First-principles data

Compound  Space group  Case  measured  Theory  Remark  Result
orthorhombic ordered In$_{0.5}$Ga$_{0.5}$P  Pmc2$_1$, orthorhombic  -  In0.5Ga0.5P (alloy, F-43m): band gap 1.9 eV (295 K)  HSE  -  theoretical E$_{gap}$ 1.69 eV
wurtzite ZnO  P63mc  (10-10) surface, 5.6 Å film  ionisation energy 7.82 eV ((10-10) face)  GGA-PBE  -  ionization potential 6.02 eV
orthorhombic Mg$_3$CdH$_5$F$_3$  Amm2, orthorhombic  -  -  GGA-PBEsol  -  length of lattice vector a 6.053 Å; unit cell dimension b 6.481 Å; c 6.725 Å
InAl2Sb3  P3m1  (11-20) surface, 4.5 Å film  -  HSE06@PBE  -  theoretical E$_{gap}$ 1.89 eV
monoclinic InSe  C2/m  sheet, 1 layer  -  r2SCAN+D3(BJ)  -  cleavage energy 0.37 J m⁻²
cubic MgTiAgTl  F$\bar{4}$3m, cubic  (110)-oriented surface, 4.8 Å film  -  r²SCAN  -  electronic density of states at the Fermi level N(E$_F$) 0.653 states/eV per atom
tetragonal LaNi$_2$Ge$_2$  I4/mmm, tetragonal  platinum atom occupying a nickel lattice site, 1 in 10  -  GGA-PBEsol  -  substitution energy -0.48 eV
Mn  Fm-3m  (311) surface, 13.6 Å film  Mn (I-43m): work function 3.8 eV (photoelectric)  GGA-PBEsol  doubtful  vacuum work function 4.51 eV
orthorhombic MgNiF$_4$  Cmmm, orthorhombic  -  -  mBJ  -  net spin moment 0.33 μB/atom
tetragonal hafnium oxide  -  (100)-oriented surface, 3.5 Å film  bulk HfO2 (phase not stated): smallest direct gap 5.9 eV  LDA  -  theoretical smallest valence-to-conduction band gap at the same k-point 3.814 eV
trigonal Ti$_2$W$_3$CN$_4$  P3m1, trigonal  neutral vacancy on the titanium sublattice (site 1 of 2), 40-atom cell, from the pure elements  -  MACE-MPA-0 (machine-learned potential)  -  defect formation enthalpy ΔH$_f$ 2.42 eV
orthorhombic IrPtGeSi  Pmn2$_1$, orthorhombic  (010)-oriented surface, 11.0 Å film  -  r²SCAN  -  mean nearest-neighbour (NN) spacing 2.440 Å; film thickness t from the outermost nuclear positions 10.15 Å; separation of the closest pair of atoms 2.401 Å
cubic LiAg$_2$Cd  Fm$\bar{3}$m, cubic  (110)-oriented surface, 4.7 Å film  -  PBE+D3  doubtful: it includes the strain energy of another functional's geometry  surface energy σ 1.14 J m⁻²
orthorhombic TiCrO$_4$  Pmn2$_1$, orthorhombic  (100)-oriented surface, 5.8 Å film  -  r²SCAN  -  net spin moment 0.33 μB/atom
IrPtO4  P-421m  -  -  GGA-PBE  -  volume 11.1 A^3/atom
cubic AgCuNiSn  F$\bar{4}$3m, cubic  -  -  PET-OMat-S (machine-learned potential)  -  formation enthalpy 0.00 eV atom⁻¹